Simulation summary

With r2SCAN+rVV10, we obtain for the (1 1 0) surface of Bi1 Cu1 K2 in Cmcm a surface energy of 0.4 J/m².
With r2SCAN, we obtain for ErMnRu2B4 in P-6m2 a density of 8.51 g/cm³, an energy above competing phases of 274 meV/atom and a states at Fermi level of 0.50 per eV per atom.
Calculations on the (3 3 1) surface of B1 AgBr with r2SCAN yield a surface energy of 0.2 J/m².
Calculations on Mo1 Ni1 O4 in I4₁md with a test of r2SCAN+U's magnetic order (no splitting calculated) (remark: not an altermagnet) yield a mean altermagnetic splitting in HSE06 of 0.000 eV.
With r2SCAN, we obtain for Co10Ni2Pd4N3 in I4/mmm a volume of 11 Å³ per atom.
With r2SCAN, we obtain for N5 U3 in C2/c (remark: the magnetic order is undecided) a largest atomic moment of 0.99 μB, a magnetisation of 0.30 T and a lead of parallel spins over the best other order of 9 meV per magnetic atom.
Calculations on Ru1 Se6 Sn2 in P3m1 with r2SCAN+rVV10 yield a formation energy of -0.4 eV per atom.
Calculations on As2 Ba2 Hg1 in Ibam with r2SCAN+rVV10 yield a computed band gap of 0.5 eV.
Calculations on As1 La1 Mg2 S5 in C2 with r2SCAN+rVV10 yield a formation energy of -1.5 eV per atom.
Calculations on Be3 N2 in R-3c with r2SCAN yield a volume of 7 Å³ per atom. As measured, Be3 N2 (Ia-3) has a volume of 6.75 Å³/atom (diffraction).
Calculations on Pd15 Sn4 Y1 in P4/mmm with the RPA on formation and cohesion (on r2SCAN's orbitals) yield a cohesive energy by the RPA of 4.19 eV per atom.
With r2SCAN, we obtain for CaSnO3 in R3c a volume of 13 Å³ per atom. In experiments on CaSnO3 (Pm-3m), the volume is 10.97 Å³/atom (diffraction).
With r2SCAN, we obtain for In1 N3 Zn3 in P-4m2 a volume of 13 Å³ per atom.
With r2SCAN, we obtain for Cr2 O9 W2 in C2/c a volume of 11 Å³ per atom.
With r2SCAN, we obtain for C6 Si2 Ta1 Ti8 Tl1 in P-3m1 a shear modulus of 129.5 GPa and a Young's modulus of 315 GPa.
Calculations on BeAl2TeSe3 in P1 with AFQMC on cohesion (with the RPA's size correction) yield a cohesive energy by AFQMC of 3.89 eV per atom and a share of the cohesive energy that comes from correlation of 36 %.
Calculations on Mn4SiTe2 in I4/mmm with r2SCAN+rVV10 yield a magnetic moment of 0.0 μB per atom.
Calculations on Cu2 O6 Se1 Ti1 in C2/m with r2SCAN+rVV10 yield a computed least direct gap of 1.30 eV.
With r2SCAN, we obtain for CsLiFeCrV2O9 in P21/m a gain of a spin spiral over the lowest collinear order of 0.0 meV per magnetic atom, an angle from collinear of the spiral's nearest spins that turn of 0.00 ° and a twist of the spin spiral of 0 ° per nm.
Calculations on Pd2TiO6 in P2/m with r2SCANh yield a formation energy of -1.4 eV per atom.
Calculations on Mn3F8 in Cmmm with r2SCAN+U yield a magnetic moment of 1.2 μB per atom.
Calculations on O6 Ti1 Zr2 in P2/c with r2SCAN yield a magnetic moment of 0.0 μB per atom.
With r2SCAN, we obtain for hexagonal ε-NbN a volume of 11 Å³ per atom. In experiments on NbN (Fm-3m), the volume is 10.57 Å³/atom (diffraction).
Calculations on MgBeS2 in P3m1 with r2SCAN+rVV10 yield a computed least direct gap of 3.87 eV.